At the DFT-HSE06 level, Zr2Ru3PdSi3(010) (space group Amm2) (16.3 Å thick film) shows a calculated energy gap of 0.00 eV.

According to DFT-HSE06, the (001) surface of cotunnite PbCl2 (space group Pnma) (10.0 Å film) has a calculated energy gap of 3.79 eV. In the lab, PbCl2 (Pnma) shows a band gap of 4.86 eV (probably a direct gap, at an unstated temperature, from optical spectra, on microcrystals embedded in NaCl).

According to DFT-HSE06, a (100) film of AgIn (about 13 Å thick (on the ordered crystal's own axes), with Sn for the outermost In) has a calculated energy gap of 0.00 eV.

At the HSE12s level, a (110) thin film of Ba3Zn2Ge4 (about 8 Å thick, orientation given in the ordered crystal's axes, with mercury in place of the outermost zinc) shows a calculated energy gap of 0.00 eV.

At the DFT-HSE06 level, Hf3PdNi2Al3(10-10) (space group P-62m) (18.0 Å thick film) shows a calculated energy gap of 0.00 eV.

According to r2SCAN+D3(BJ), Sr3Ca3Ga4P8 (space group C2) has a calculated energy gap of 1.37 eV.

At the HISS level, Mo2SSe2Te (space group Cm) shows a calculated energy gap of 1.50 eV.

According to PBEsol+DMFT, Ba2RhAgN (space group P4/mmm) has a calculated energy gap of 0.00 eV.

According to DFT (LDA), TaCoNiSi3 (space group R3m) has a calculated energy gap of 0.00 eV.

At the HSEsol level, Hf2NiSi2 (space group C2/m) shows a calculated energy gap of 0.00 eV.

According to DFT-r2SCAN, URu2Si2(100) (space group I4/mmm) (4.1 Å thick film) (remark: not the ground state) has a calculated energy gap of 0.00 eV. Experiment gives bulk URu2Si2 (I4/mmm) a band gap of 0 eV (a metal, no gap).

According to DFT-HSE06, Ba2MgBi2(100) (space group Cmc2_1) (5.0 Å thick film) has a calculated energy gap of 1.38 eV.